With DFT (PBEsol), we obtain for orthorhombic PtRuGeSi in Pmn21 (remark: doubtful: it includes the strain energy of another functional's geometry) a ΔH_f of -0.56 eV/atom.
Calculations on rhombohedral RhPt intermetallic in R-3m ((0001) biaxial strain, ε = -0.8%) with DFT (PBEsol) yield a lattice parameter a of 2.706 Å, a lattice constant c of 13.37 Å, a theoretical density of 17.51 g/cm³, an average nearest-neighbor distance of 2.706 Å, a shortest Rh nearest-neighbour distance of 2.706 Å and a longest Rh–neighbour distance in the first coordination sphere of 2.721 Å.
With PET-OMat-S (machine-learned potential), we obtain for D022 TiAl3 (uniaxial strain ∥ [110]: -2.4%) an E_strained − E_unstrained of 7.224 meV atom⁻¹ and a uniaxial stress σ (positive in tension) of -6.406 GPa.
Calculations on an ultrathin sheet of Bi3SbSe6 (uniaxial strain of +2% in the sheet plane, transverse to the shortest primitive vector) with DFT (PBEsol) yield an ionization potential (IP) of 5.75 eV.
Calculations on monoclinic SiWO5 in Pm with DFT (PBEsol) yield a theoretical density of 5.131 g/cm³, an average nearest-neighbor distance of 1.734 Å, a lattice parameter a of 5.005 Å, a cell parameter along the b axis of 3.252 Å, a lattice constant c of 6.288 Å and a conventional unit cell angle β of 112.6 °.
With DFT (PBE), we obtain for an ultrathin sheet of PbO (lead oxide) an E_vac − E_CBM of 2.04 eV.
With r2SCAN+rVV10, we obtain for orthorhombic ordered Sn0.625Ge0.375O in Imm2 ((001) biaxial strain, ε = +2.25%) a longest Ge–neighbour distance in the first coordination sphere of 2.084 Å and an out-of-plane strain ε_⊥ for the (001) orientation of -1.544 %.
Calculations on Pt3S2Se4 in P3m1 (+1.5% biaxial strain in the (0001) plane, other dimensions held) with r2SCAN+D3(BJ)-ATM (remark: doubtful: it relaxed to a cell whose proportions differ from the given one's by over 8%) yield an E_strained − E_unstrained of 6.697 meV atom⁻¹ and an average in-plane normal stress (+ tensile, − compressive) of 3.339 GPa.
With DFT (PBE), we obtain for monoclinic Tb2Co3Ge5 (terbium cobalt germanide) in C2/c a lattice parameter a of 11.09 Å, a cell parameter along the b axis of 11.81 Å, a lattice constant c of 5.757 Å and a conventional unit cell angle β of 119.4 °.
With DFT (PBEsol), we obtain for Zn3S2Se in Cm (-2.4% uniaxial strain along [100]) a cell volume per atom of 20.1 Å³ per atom.
With r2SCAN+D3(BJ), we obtain for trigonal ordered AlSe0.5S0.5 in P3m1 (P3m1 site ordering, fraction of unlike pairs = 0%) a cell volume per atom of 23.2 Å³ per atom.
Calculations on CrN in P-6m2 with SevenNet-l3i5 (machine-learned potential) yield a cell volume per atom of 8.1 Å³ per atom. In the lab, CrN (Fm-3m) shows a volume of 8.92 Å³/atom (diffraction).
With CHGNet 0.3.0 (machine-learned potential), we obtain for orthorhombic RuCoCuAl3 intermetallic in Amm2 (uniaxial strain ∥ [100]: +2.4%) a cell volume per atom of 12.9 Å³ per atom.
With RPBE, we obtain for In4Al2P5As in Pm a theoretical E_g of 0.91 eV.
With DFT (PBEsol), we obtain for cubic Mg3Bi intermetallic in Pm-3m a cell volume per atom of 23.8 Å³ per atom.
With DFT (PBE), we obtain for monoclinic HgMn2O4 (mercury manganese oxide) in C2/c a largest local spin magnetic moment μ_spin of 3.539 μB.